Simulation summary

| Formula | Symmetry | System | Functional | Remark | Result | experiment |
|---|---|---|---|---|---|---|
| Cd4TeSe2S(110) | I-42m | against: CdS | band alignment in G0W0 (on r2SCAN's bands) | - | ionisation energy by G0W0 6.71 eV; electron affinity by G0W0 4.94 eV; barrier for electrons from CdS by G0W0 -0.18 eV; barrier for holes from CdS by G0W0 -0.53 eV; limiting barrier from CdS by G0W0 -0.53 eV | - |
| SrSbF5(101) | Pbcm | - | r2SCAN+rVV10 | - | surface energy 0.5 J/m2 | - |
| Ca3PtSn3 | C2/m | - | r2SCAN+rVV10 | - | formation energy -0.9 eV/atom | - |
| CdSb2O6 | P-31m | - | r²SCAN | - | volume 13 Å³/atom | - |
| CaZn(CO3)2 | R-3 | - | r2SCAN+U | - | net magnetic moment 0.0 μB/atom | - |
| D03 Fe3Ga(210) | - | - | r²SCAN | - | work function 4.4 eV | - |
| Ho5Pt2Te2 | Cmce | - | r²SCAN | - | density 10.48 g/cm³; energy above competing phases -1 meV/atom; states at Fermi level 0.72 per eV per atom | - |
| ThIrSi3 | I4mm | - | r²SCAN | - | density 9.54 g/cm³; energy above competing phases -14 meV/atom; cohesive energy 6.26 eV/atom; states at Fermi level 0.35 per eV per atom | - |
| chalcopyrite TlCuS2 | - | neutral point defect V(S), S-rich limit | r²SCAN | - | formation energy 0.9 eV | - |
| K2Au3 | Immm | - | r²SCAN | - | volume 27 Å³/atom | volume = 27.04 Å³/atom (diffraction) |
| Ga8Sn | I4/mmm | - | r²SCAN | - | net magnetic moment 0.0 μB/atom | - |
| Bi24IrTe23Se24 | Cm | - | r2SCAN+rVV10 | - | volume 32 Å³/atom | - |
| ZnSnAsP | I2_12_12_1 | point defect H(i) | the study of a defect (r2SCAN, against HSE06's band edges) | - | defect's formation energy in mid-gap, under the growth that favours it 1.41 eV | - |
| spinel Ni2CoO4 | Fd-3m | (100) surface | RPBE | - | adsorption energy of H by RPBE -0.83 eV | - |
| Hf6In2N(111) | Fm-3m | - | r²SCAN | - | adsorption energy of whole H2 in r2SCAN -0.56 eV | - |
| FeAl | P4/mmm | - | r²SCAN | - | volume 13 Å³/atom | FeAl (Pm-3m): volume = 12.32 Å³/atom (diffraction) |
| Sc2AsSe | R-3m | - | r²SCAN | - | shear modulus 59 GPa; Young's modulus 144 GPa | - |
| Y3SiN2 | Pmmn | - | r2SCAN+rVV10 | - | bulk modulus 118 GPa | - |
| Cu2Ga2TeS3 | C2 | - | HSE | - | calculated least direct gap 1.77 eV; calculated band gap with spin-orbit coupling 1.73 eV | - |
| Sc7Al8TaF48 | P-1 | - | r²SCAN | - | formation energy -4.0 eV/atom | - |
| CrTiO3(OH) | Pmc2_1 | - | r2SCAN+U | - | bulk modulus 133 GPa | - |
| Ti2ON | P4/mmm | - | r²SCAN | the magnetic order is undecided | net magnetic moment 0.0 μB/atom | - |
| Ca2ZnAsN | P2_1/m | - | HSE | - | calculated least direct gap 1.72 eV; calculated band gap with spin-orbit coupling 1.44 eV | - |
| Pb24ZrTi7O40(100) | P1 | - | r²SCAN | - | surface energy 0.4 J/m2 | - |